First-principles data

formula & symmetry & case & functional & volume [Å³ per atom] & measured \\
\hline
SrF$_2$ (strontium fluoride) & Pnma & - & PBE & 15.4 & SrF2 (Fm-3m): volume 15.54 Å³/atom (diffraction) \\
CoPdSi$_2$ & P2$_1$/m & uniaxial strain ∥ [100]: +0.75% & PBE & 13.4 & - \\
ordered Ge$_{0.25}$Si$_{0.75}$O$_2$ & Immm & pressurized to 2 GPa & MACE-MPA-0 (machine-learned potential) & 8.4 & - \\
LaLuO$_3$ (lanthanum lutetium oxide) & P3m1 & pressurized to 8 GPa & PBE & 13.9 & - \\
CoNiP$_2$ & P4/mmm & - & AM05 & 10.9 & - \\
SeSn$_3$Te$_2$ & P$\bar{3}$m1 & (0001) biaxial strain, ε = -1.5% & WC & 28.9 & - \\
ordered InP$_{0.4}$As$_{0.6}$ & Imm2 & (010) biaxial strain, ε = +1.5% & LDA & 27.0 & - \\
La$_8$N$_4$S$_3$Se$_3$ & Pm & - & PBEsol & 24.4 & - \\
BiCuIP & R3m & - & LDA & 24.0 & - \\
NaO$_2$Ti & R$\bar{3}$m & - & SevenNet-l3i5 (machine-learned potential) & 13.2 & - \\
AsBiGaIn & P3m1 & (11$\bar{2}$0) biaxial strain, ε = -1% & LDA & 28.5 & - \\
ThSe$_2$ (thorium diselenide) & Pnma & - & SevenNet-0 (machine-learned potential) & 25.8 & volume 25.41 Å³/atom (diffraction) \\
Mg$_3$SeTe$_2$ & C222 & - & PBE & 28.1 & - \\
HgS$_6$Zn$_5$ & Pm & - & r2SCAN & 20.5 & - \\
A15 AuTa$_3$ & - & (001) biaxial strain, ε = -0.75% & PET-OMat-S (machine-learned potential) & 17.8 & unstrained AuTa3 (Pm-3n): volume 17.78 Å³/atom (diffraction) \\
C$_2$HfN$_3$Nb$_2$Zr$_2$ & Imm2 & uniaxial strain ∥ [100]: +0.8% & PBEsol & 11.5 & - \\
half-Heusler TiPtSn & F-43m & -1.5% biaxial strain in the (001) plane & PBEsol & 19.2 & unstrained TiPtSn (F-43m): volume 19.48 Å³/atom (diffraction) \\
NbVC & P3m1 & +1.5% biaxial strain in the (11-20) plane & vdW-DF-cx & 12.6 & - \\
6H-germanium carbide & - & initialized in form 1 of P63mc & r2SCAN+SOC & 11.9 & - \\
Pb2ZnSeTe2 & P3m1 & at 1.5 GPa & PET-OMat-S (machine-learned potential) & 29.1 & - \\
O$_6$Si$_2$Ti & C2 & - & SevenNet-0 (machine-learned potential) & 15.9 & - \\
AlN$_4$ScY$_2$ & Cmmm & - & PET-OMAD-S (machine-learned potential) & 12.4 & - \\
Eu$_7$Ge$_{10}$Hg$_4$Li$_4$ & Cmmm & - & PBE+U & 23.7 & - \\
Lu2CoAl8 & P4/mmm & at 3 GPa & PBEsol & 16.5 & - \\